Computed values

At the r²SCAN level, SrH2 (strontium hydride) (space group No. 225) (temperature: 300, carriers: holes, doping: 19) shows an electronic contribution to the dielectric constant as entered in AMSET of 3.4, an ε_static as supplied to AMSET of 8.7, an effective POP energy of 124 meV and an input longitudinal modulus for the AMSET calculation of 72 GPa.

At the r2SCAN+rVV10 level, BaSi2-type barium digermanide shows a mean atomic volume of 29.9 Å^3/atom. Measurements on BaGe2 (I41/amd) find a volume of 27.76 Å³/atom (diffraction).